Calculated properties

When TiCuAl2 in #123 is calculated with r2SCAN meta-GGA, the formation energy is -0.37 eV atom⁻¹.

We ran r2SCAN meta-GGA on ordered Ta0.5Nb0.5C in #187 and found that its electronic density of states near the Fermi level (within about 0.2 eV) is 0.791 states/eV per atom, its Fermi velocity averaged over the Fermi surface is 3.593 10⁵ m/s, its G_Hill is 117.7 GPa, its Young's modulus (Voigt–Reuss–Hill average) is 311.2 GPa, its elastic stiffness constant C11 is 504.7 GPa and its elastic stiffness constant C12 is 171.2 GPa.

When Cu2PdH2 in #139 is calculated with PET-MAD-S 1.6 (machine-learned potential) (remark: without LO-TO splitting), the highest phonon wavenumber at q = 0 (without LO–TO splitting) is 1269 cm-1.

When trigonal trimagnesium diantimonide (+3% biaxial strain in the (0001) plane, other dimensions held) is calculated with DFT (PBEsol), the calculated energy gap is 0.00 eV. In experiments on unstrained Mg3Sb2 (α, P-3m1), the band gap is 0.82 eV (298 K).

We ran DFT (PBEsol) on yttrium hexaboride in #221 (at 5 GPa) and found that its electronic density of states near the Fermi level (within about 0.2 eV) is 0.118 states/eV per atom.

We ran DFT (PBEsol) on antifluorite disodium selenide (+3% uniaxial strain along [001]) and found that its lowest Γ-point phonon frequency excluding acoustic modes (imaginary reported as negative) is 152.5 cm-1, its isotropic average of the lattice thermal conductivity tensor at room temperature is 3.744 W m-1 K-1, its 300 K lattice thermal conductivity (LTC) transverse to the c axis is 3.718 W m-1 K-1, its lattice thermal conductivity in the c direction at room temperature is 3.796 W m-1 K-1 and its average lattice thermal conductivity of the isotopically pure crystal at room temperature is 3.781 W m-1 K-1.

When antifluorite dimagnesium silicide is calculated with DFT (PBEsol) (remark: without LO-TO splitting), the highest phonon wavenumber at q = 0 (without LO–TO splitting) is 282 cm-1. Experimentally, it has a highest zone-centre phonon of 267 cm⁻¹ (at 300 K).

We ran DFT (PBEsol) on TiAgPt2 in #187 and found that its electronic density of states near the Fermi level (within about 0.2 eV) is 0.800 states/eV per atom, its Fermi velocity averaged over the Fermi surface is 4.459 10⁵ m/s, its G_Hill is 54.14 GPa, its Young's modulus (Voigt–Reuss–Hill average) is 147.9 GPa, its elastic stiffness constant C11 is 270.1 GPa and its elastic stiffness constant C12 is 142.4 GPa.